{"formula": "Ba2YNbO6", "sg": "Fm-3m", "experiment": "band gap 3.8 eV (powder, diffuse reflectance)", "xc": "r²SCAN", "theoretical direct band gap [eV]": 3.523}
{"formula": "GeS", "sg": "#225", "case": "on the lattice of GeSe", "experiment": "unstrained GeS (Pnma): smallest direct gap 1.6 eV (single crystal, room-temperature absorption)", "xc": "r²SCAN", "theoretical direct band gap [eV]": 0.358}
{"formula": "ordered Ge0.5Si0.5O2", "sg": "#65", "case": "+2% uniaxial strain along [010]", "xc": "r²SCAN", "theoretical direct band gap [eV]": 3.632}
{"formula": "ordered Hf0.25Ti0.75O2", "sg": "#71", "case": "+1.5% uniaxial strain along [010]", "xc": "GGA-PBE", "theoretical direct band gap [eV]": 2.141}